DFT results

According to DFT (PBEsol), Ca₂PCl (P3m1, no. 156) has a formation enthalpy of -1.66 eV/atom.

According to DFT (PBEsol), yttrium tantalate (P4̄m2, no. 115) has a formation enthalpy of -3.15 eV/atom. Experiment gives YTaO4 (M' monoclinic, P2/c) a formation enthalpy of -2067 kJ/mol (powder, 298 K, oxide melt solution calorimetry with literature oxide enthalpies).

At the DFT-LDA level, Ag₂Cu₂PF (P4mm, no. 99) shows a formation enthalpy of -0.24 eV/atom.

At the PBE+U level, Cr₂Mn₅SbO₁₂ (C2/m, no. 12) shows a formation enthalpy of -1.98 eV/atom.

According to DFT (PBE), Tb₃Mn₃Sn₈ (Immm, no. 71) has a formation enthalpy of -0.18 eV/atom.

At the r2SCAN meta-GGA level, V₆BC₃ (Amm2, no. 38) shows a formation enthalpy of -0.57 eV/atom.

According to r²SCAN+rVV10, SrMgO₂ (P4/mmm, no. 123) has a formation enthalpy of -2.67 eV/atom.

At the MACE-MPA-0 (machine-learned potential) level, baddeleyite titanium dioxide shows a formation enthalpy of -3.13 eV/atom. Experimentally, TiO2 (P42/mnm) has a formation enthalpy of -943.9 kJ/mol, or -3.261 eV/atom (298 K, CODATA review of thermochemical data).

At the PET-OMat-S (machine-learned potential) level, BaLu₂Zr (P6̄m2, no. 187) shows a formation enthalpy of 0.25 eV/atom.

At the PBE+U level, Li₆SbFe₅O₁₂ (C2, no. 5) shows a formation enthalpy of -1.96 eV/atom.

According to MACE-MPA-0 (machine-learned potential), La4Y2O9 (R3) has a formation enthalpy of -3.60 eV/atom.

According to r2SCAN meta-GGA, ordered CdSe₀.₅Te₀.₅ (C222, no. 21) (C222 ordering) has a formation enthalpy of -0.65 eV/atom.